Simulation summary

crystal, space group, system, theory, result, expt.
B2NSb, -, 2D sheet, DFT-HSE06, calculated minimum vertical band gap 0.901 eV, -
SbSe2, C2/m, +1% biaxial strain in the (001) plane, GW (G₀W₀@r2SCAN), calculated minimum vertical band gap 1.366 eV, -
orthorhombic BaSi2, -, +2.4% biaxial strain in the (100) plane, evGW@r2SCAN, calculated minimum vertical band gap 1.615 eV, "BaSi2 (Pnma): smallest direct gap 1.39 eV (film, 500 nm, 295 K, direct absorption edge from photocurrent spectrum)"
Zn2PdK2Cl8, No. 12, -, r2SCANh, calculated minimum vertical band gap 2.988 eV, -
C5H8F4N2O, C2/c, -, DD-RSH-CAM, calculated minimum vertical band gap 10.05 eV, -
MoS3, No. 173, -, PBE0, calculated minimum vertical band gap 1.768 eV, -
Ca3AsBrCl2, No. 123, -, BLYP, calculated minimum vertical band gap 1.854 eV, -
C22H24S2, No. 2, at 1.5 GPa, Hartree-Fock, calculated minimum vertical band gap 8.433 eV, -
ordered SrSe0.25Te0.75, No. 65, -, DSH, calculated minimum vertical band gap 2.828 eV, -
Mg3Be2Se2Te3, No. 160, on the lattice of Be2Cd3Se2Te3, DFT-r2SCAN, calculated minimum vertical band gap 1.854 eV, -
coronene (C24H12), -, at 3 GPa, DFT (LDA), calculated minimum vertical band gap 2.311 eV, "C24H12 (P21/c): optical gap 2.8 eV (film, 100 nm, electron energy-loss spectroscopy)"
Cs2N3Br, No. 127, -, DFT-HSE06, calculated minimum vertical band gap 5.285 eV, -
C14H14Cl2N2O4Pt, C2/c, at 3 GPa, HSE06+D3, calculated minimum vertical band gap 3.428 eV; direction-averaged hole mass m_h (harmonic mean) 3.002 mₑ, -
C10CdMn2O10, No. 2, -, DFT-HSE06, calculated minimum vertical band gap 4.118 eV, -
PbRaCl6, No. 148, -, DFT-HSE06, calculated minimum vertical band gap 2.739 eV; direction-averaged hole mass m_h (harmonic mean) 1.988 mₑ, -
C26H16Se2, P2/c, -, HSE06+D3(BJ), calculated minimum vertical band gap 3.144 eV, -
CdAs2, I4122, "+2% biaxial strain in the (110) plane, other dimensions held", DFT-HSE06, calculated minimum vertical band gap 1.440 eV; median energy of optical transitions 3.753 eV; strain energy 6.338 meV atom⁻¹; avg. in-plane stress (+ = tension) 2.088 GPa, -
černýite (SnCdCu2S4), -, -, SCAN, calculated minimum vertical band gap 0.303 eV, band gap 1.39 eV (tetragonal)
MgK2Cl2I2, No. 139, at 1.5 GPa, QSGW, calculated minimum vertical band gap 7.030 eV; median energy of optical transitions 11.46 eV, -
WNb12O33, No. 5, +0.5% biaxial strain in the (100) plane, RS-DDH, calculated minimum vertical band gap 3.863 eV, -
HgZn5Se3Te3, No. 156, at 1 GPa, DFT-HSE06, calculated minimum vertical band gap 1.268 eV; median energy of optical transitions 5.537 eV, -
K2Sb2TeSe3, P1, on the lattice of Rb2Sb2TeSe3, B3LYP, calculated minimum vertical band gap 2.513 eV, -
hexagonal LiO, -, -, MS1, calculated minimum vertical band gap 2.859 eV, "optical gap 3.0 eV (powder, 295 K, UV/Vis diffuse reflectance)"
Lu2Ba3Se6, No. 139, -, vdW-DF-C09, calculated minimum vertical band gap 1.222 eV, -
Bi2Ag6SC4O16, No. 203, -, revM06, calculated minimum vertical band gap 0.751 eV, -
hexagonal CdSe, -, -, HSE06+D3(BJ), calculated minimum vertical band gap 1.666 eV; energy per atom referenced to the NiAs-type structure -84.09 meV atom⁻¹, "band gap 1.74 eV (α, 298 K)"
C2H6Se2, No. 19, -, r2SCAN+rVV10, calculated minimum vertical band gap 3.719 eV, -
corundum-type In2S3, -, "+1.5% uniaxial strain along [0001], other dimensions held", r2SCANh, calculated minimum vertical band gap 1.718 eV, "unstrained In2S3 (β, I41/amd): smallest direct gap 2.03 eV (300 K, optical)"
C7H7NO3S, No. 2, -, PBEsol+D3(BJ), calculated minimum vertical band gap 1.735 eV, -
USr2P2O10, No. 12, -, DFT-HSE06, calculated minimum vertical band gap 4.374 eV; direction-averaged hole mass m_h (harmonic mean) 2.582 mₑ, -
C3H6NSb, No. 15, at 2 GPa, DD-RSH-CAM, calculated minimum vertical band gap 5.319 eV, -
LaClAt2, No. 160, "+3% biaxial strain in the (0001) plane, other dimensions held", N12-SX, calculated minimum vertical band gap 2.956 eV; direction-averaged hole mass m_h (harmonic mean) 0.573 mₑ, -